SrAl2H2 (P-3m1); DFT-PBEsol; V/N: 16 Å^3/atom; vs measured: volume 16.75 Å³/atom (diffraction)
ZrAs2O6F2 (P-3m1); HSE06+D3; calculated smallest direct gap: 5.875 eV
SrCsH₂F (P4/mmm, #123), at 1.5 GPa; DFT (LDA); total (electronic + ionic) dielectric constant: 21
Al₅N₂As₃ (R3m, #160); PET-MAD-S 1.6 (machine-learned potential); c44: 44.94 GPa; ν (Hill average): 0.288; H_V (empirical estimate): 6.946 GPa; aggregate compressional wave velocity V_P: 6.467 km s⁻¹; transverse elastic wave velocity in the polycrystal: 3.527 km s⁻¹; Debye temperature from elastic wave velocities: 451.9 K